Calculated properties

At the r2SCAN+rVV10 level, Mn2Sc2Se5 [C2/c] shows an enthalpy of formation of -1.5 eV per atom.
According to r2SCAN+rVV10, NiAuTe [C2/m] has an enthalpy of formation of -0.1 eV per atom.
At the DFT-r2SCAN level, Be3P2 [P42/nmc] shows an enthalpy of formation of -0.3 eV per atom.
At the r2SCAN+rVV10 level, CdGaAsO [Pca21] shows an enthalpy of formation of -0.9 eV per atom.
According to r2SCAN+rVV10, FeSi3P5 [P1] has an enthalpy of formation of -0.2 eV per atom.
At the r2SCAN+U level, CuPd2O3 [Cmme] shows an enthalpy of formation of -0.7 eV per atom.
At the DFT-r2SCAN level, Ti2NiAl3 [P63/mmc] shows an enthalpy of formation of -0.5 eV per atom.
At the DFT-r2SCAN level, Mg3Sc2Si3O12 [Ia-3d] shows an enthalpy of formation of -3.2 eV per atom.
According to r2SCAN+rVV10, Ta2CO7 [P-1] has an enthalpy of formation of -2.6 eV per atom.
According to r2SCAN+rVV10, YCrNbO7 [P-1] has an enthalpy of formation of -2.7 eV per atom.
According to DFT-r2SCAN, CaSn(CO3)2 [P63/mmc] has an enthalpy of formation of -1.8 eV per atom.
According to DFT-r2SCAN, PdZrO3 [P-1] has an enthalpy of formation of -2.4 eV per atom.
At the DFT-r2SCAN level, Si2OF6 [R-3] shows an enthalpy of formation of -3.3 eV per atom.
According to r2SCAN+U+rVV10, CrC3O6 [P-1] has an enthalpy of formation of -1.5 eV per atom.
According to r2SCAN+rVV10, CuHgPCl [C2/m] has an enthalpy of formation of -0.3 eV per atom.
According to r2SCAN+rVV10, BiGe4Te5 [Immm] has an enthalpy of formation of 0.0 eV per atom.
At the DFT-r2SCAN level, W2MnB4 [Immm] shows an enthalpy of formation of -0.3 eV per atom.
According to DFT-r2SCAN, PtSc2ZrO6 [Cmmm] has an enthalpy of formation of -3.0 eV per atom.
According to r2SCAN+rVV10, Ga3SbAs2 [I222] has an enthalpy of formation of -0.3 eV per atom.
According to r2SCAN+rVV10, Ag5BiSeS3 [Cmc21] has an enthalpy of formation of -0.2 eV per atom.
According to optB86b-vdW, YZn2AlSe5 [R3m] has an enthalpy of formation of -1.0 eV per atom.
At the r2SCAN+rVV10 level, ZrO(C2O4) [C2/c] shows an enthalpy of formation of -2.1 eV per atom.
At the r2SCAN+rVV10 level, GeS4 [C2] shows an enthalpy of formation of -0.2 eV per atom.
At the DFT-r2SCAN level, LaPd6Si3 [P63/m] shows an enthalpy of formation of -0.8 eV per atom.
According to DFT-r2SCAN, LiThNpO6 [Pbcn] has an enthalpy of formation of -3.0 eV per atom.
At the r2SCAN+U level, ZnPdV2O6 [C2/m] shows an enthalpy of formation of -1.9 eV per atom.
According to r2SCAN+rVV10, Cu2Ta2Se5 [Cmcm] has an enthalpy of formation of -0.6 eV per atom.
At the DFT-r2SCAN level, Pd3Ge2 [Cmcm] shows an enthalpy of formation of -0.4 eV per atom.
At the DFT-r2SCAN level, ZnAl2Se4 [P-3m1] shows an enthalpy of formation of -0.8 eV per atom.
At the r2SCAN+rVV10 level, Si2ON2 [Cmc21] shows an enthalpy of formation of -1.9 eV per atom. When it is measured, the formation enthalpy is -888 kJ/mol, or -1.84 eV/atom (powder, 298.15 K, Knudsen-cell mass spectrometry).
At the r2SCAN+rVV10 level, Rh2WO7 [Pc] shows an enthalpy of formation of -1.5 eV per atom.
At the DFT-r2SCAN level, CaNiPd4 [P-6m2] shows an enthalpy of formation of -0.3 eV per atom.